Simulation summary

Within DFT (r2SCAN), ordered Hf₀.₅Ti₀.₅CoIrGa in No. 115 is found to have a computed band gap of 0.0 eV.
PdNb₃Ti₂ in No. 2 was studied in DFT (r2SCAN), where its computed band gap equals 0.0 eV.
Within hybrid DFT (HSE06), Cs4La3PuS8 in R-3m is found to have a computed band gap of 2.5 eV.
IrTi₂Ba₄O₁₀ in No. 64 was studied in hybrid DFT (HSE06), where its computed band gap equals 1.6 eV.
Pd₂LaSb₂ in No. 139 was studied in DFT (r2SCAN), where its computed band gap equals 0.0 eV. Measurements on Pd2LaSb2 (P4/nmm) find a band gap of 0 eV (a metal, no gap).
Rb2DyYTe4 in P2/m was studied in hybrid DFT (HSE06) (remark: 4f levels left out), where its computed band gap equals 2.0 eV.
Within DFT (r2SCAN), Al₃RhCa₂ in No. 194 is found to have a computed band gap of 0.0 eV.
Within hybrid DFT (HSE06), CdAgF₆ in No. 2 is found to have a computed band gap of 1.8 eV.